## NbNiC in P4/nmm
PBEsol results
mean atomic volume: 11.2 Å³ per atom

## CuAl<sub>2</sub>SbO<sub>6</sub> in C2/m
r²SCAN+rVV10 results
calculated lowest direct bandgap: 1.37 eV

## CoAl<sub>2</sub>Si in Pnma
r2SCAN results
density: 4.33 g/cm³
energy above the convex hull of competing phases: 67 meV/atom
energy of cohesion: 4.43 eV atom⁻¹
total density of states (TDOS) at E<sub>F</sub>: 0.27 per eV per atom

## La<sub>2</sub>PdIrO<sub>6</sub> in P2<sub>1</sub>/c
r2SCAN results
density: 8.26 g/cm³
energy above the convex hull of competing phases: 46 meV/atom
energy of cohesion: 5.87 eV atom⁻¹

## CHF<sub>3</sub> in R3m
HSE06 results
calculated VBM–CBM gap: 10.90 eV

## Zn<sub>2</sub>Co<sub>3</sub>ReAsS<sub>7</sub>(111) slab in P-43m, NM calculation
r2SCAN results
remark: may be polar
E<sub>surf</sub>: 1.19 J/m²

## CoIn in P6/mmm
r2SCAN results
first-stage gravimetric S uptake capacity: 18.5 %

## Ba<sub>2</sub>SmMgN<sub>3</sub> in P2<sub>1</sub>
r²SCAN+rVV10 results
remark: 4f moments left out
magnetic moment: 0.00 μB/atom

## CoRuO<sub>2</sub>(BO<sub>3</sub>) in P2<sub>1</sub>/c
r²SCAN+U results
density: 5.38 g/cm³
energy above the convex hull of competing phases: 35 meV/atom

## NbNiB in Pnma
r2SCAN results
density: 8.21 g/cm³
energy above the convex hull of competing phases: -14 meV/atom
energy of cohesion: 6.38 eV atom⁻¹
total density of states (TDOS) at E<sub>F</sub>: 0.13 per eV per atom

## NiHfTe in P4/nmm
r²SCAN+rVV10 results
magnetic moment: 0.00 μB/atom

## BaInAlSi in Cmcm
r2SCAN results
E<sub>form</sub>: -0.36 eV atom⁻¹

## Co<sub>3</sub>AuO<sub>6</sub> in P2<sub>1</sub>/c, NM calculation
r²SCAN+U results
density: 8.25 g/cm³

## ZrV<sub>2</sub>S<sub>5</sub> in P-1
r²SCAN+rVV10 results
calculated lowest direct bandgap: 0.44 eV

## Ba2Co6Pt3O14 in R-3m
r²SCAN+U results
magnetic moment: 0.00 μB/atom

## MnThO<sub>3</sub>(100) slab in Pnma
r²SCAN+U results
E<sub>surf</sub>: 1.00 J/m²

## Y<sub>2</sub>TiN<sub>2</sub> in P1
r2SCAN results
mean atomic volume: 15.6 Å³ per atom

## Sr2CrOsO6 in I4/m
r²SCAN+U results
max. atomic moment: 2.28 μB
μ<sub>0M</sub>: 0.00 T
energy of the lowest non-ferromagnetic order relative to the ferromagnetic state: -232.2 meV per magnetic atom
experiment: Sr2CrOsO6 (R-3): ordered moment 2.03 μB (for Cr, 2 K, neutron powder diffraction), saturation moment per atom 0.022 μB (polycrystal, 4.5 K, vibrating-sample magnetometry up to 35 T)

## ReF4 in Cmce
r²SCAN+U+rVV10 results
calculated lowest direct bandgap: 1.70 eV

## Zn<sub>7</sub>Al<sub>2</sub>Sn<sub>2</sub>GeTe<sub>8</sub> in P-4m2
r²SCAN+rVV10 results
magnetic moment: 0.00 μB/atom

## GaNb<sub>3</sub>N<sub>6</sub> in P-3m1
r2SCAN results
density: 5.92 g/cm³
energy above the convex hull of competing phases: 371 meV/atom
energy of cohesion: 5.71 eV atom⁻¹
total density of states (TDOS) at E<sub>F</sub>: 0.23 per eV per atom

## Zn3MnVN4 in P-43m
r2SCAN results
mean atomic volume: 12.7 Å³ per atom

## In<sub>3</sub>C<sub>2</sub> in P2/m
r2SCAN results
magnetic moment: 0.00 μB/atom

## BiAsS<sub>3</sub> in Pnma
r²SCAN+rVV10 results
E<sub>form</sub>: -0.27 eV atom⁻¹

## InAlSnO<sub>5</sub> in P2/m
r²SCAN+rVV10 results
calculated lowest direct bandgap: 2.24 eV

## BaMn<sub>3</sub>S<sub>4</sub> in Pnma
r2SCAN results
calculated VBM–CBM gap: 1.86 eV

## Ba<sub>4</sub>Mn<sub>2</sub>Ta<sub>2</sub>O<sub>11</sub>F in P4<sub>2</sub>/mmc
r2SCAN results
shear elastic modulus: 82 GPa
modulus of elasticity in tension: 207 GPa

## BaNiTiO<sub>4</sub> in P1
r²SCAN+U results
mean atomic volume: 12.1 Å³ per atom

## Na3Zn2P3 in P-1, no spin
r2SCAN results
mean atomic volume: 19.4 Å³ per atom

## LiBa<sub>3</sub>Sc<sub>2</sub>InSb<sub>2</sub>O<sub>5</sub> in I-4m2
r²SCANh results
calculated lowest direct bandgap: 1.64 eV
density: 5.70 g/cm³
energy above the convex hull of competing phases: 27 meV/atom

## Cs<sub>5</sub>CuGaSb<sub>3</sub> in R3m
r²SCAN+rVV10 results
density: 4.05 g/cm³
energy above the convex hull of competing phases: 153 meV/atom
energy of cohesion: 2.35 eV atom⁻¹

## Hf2IrCu in Fm-3m
r2SCAN results
shear elastic modulus: 52 GPa
modulus of elasticity in tension: 143 GPa